Calculated properties

Crystal & Space group & System & Method & Remark & Result & experiment \\
\hline
ZnSnSb2 & I-42d & - & PET-MAD-S 1.6 (machine-learned potential) & - & bulk modulus 45 GPa & bulk modulus = 52.6 GPa (polycrystal, from pulse-echo speeds of sound extrapolated to zero porosity) \\
RuCoNi3Ag3 & No. 1 & - & DFT-HSE06 & - & computed band gap 0.00 eV & - \\
BaCaMgAu2 & No. 119 & - & DFT-PBEsol & - & density of states within about 0.4 eV of the Fermi level 0.623 states/eV per atom & - \\
CaCu2Al3 & No. 191 & - & DFT-PBEsol & - & volume 16.8 Å³ per atom & - \\
Y3ScO6 & No. 148 & P substituting for O (P_O) (site 2 of 2), substituted fraction x = 1/24 & r2SCAN+rVV10 & - & net spin moment of the cell 1 μB; largest spin moment on one atom 0.516 μB & - \\
Fe5Al6 & No. 71 & (001) surface, slab thickness = 5.9 Å & HISS & - & density of states within about 0.2 eV of the Fermi level 0.233 states/eV per atom; spin polarisation near the Fermi level -16.96 %; largest spin moment on one atom 2.825 μB & - \\
ScGeO & - & (100) surface slab, roughly 7 angstroms thick, using the ordered phase's crystallographic axes, outermost scandium atoms replaced by lutetium & HISS & - & density of states within about 0.2 eV of the Fermi level 0.303 states/eV per atom & - \\
TaRu3Al2 & No. 123 & - & DFT-HSE06 & doubtful: it includes the strain energy of another functional's geometry & formation energy -0.90 eV per atom & - \\
YAu2In & - & (11-20) surface slab, roughly 9 angstroms thick, using the ordered phase's crystallographic axes, outermost gold atoms replaced by copper & DFT-r2SCAN & doubtful & density of states within about 0.2 eV of the Fermi level 0.546 states/eV per atom & - \\
Cs3IrH6 & No. 225 & (110) surface, slab thickness = 9.5 Å & r2SCAN+D3(BJ)+SOC & - & computed smallest direct gap 1.648 eV & - \\
Ti4Co3 & No. 176 & (0001) surface, slab thickness = 6.3 Å & DFT-r2SCAN & - & computed band gap 0.00 eV & - \\
Y2PdGa7 & No. 99 & neutral interstitial Ga (Ga_i), 30 atoms per supercell, pure elements as reference & PET-MAD-S 1.6 (machine-learned potential) & - & formation energy 2.35 eV & - \\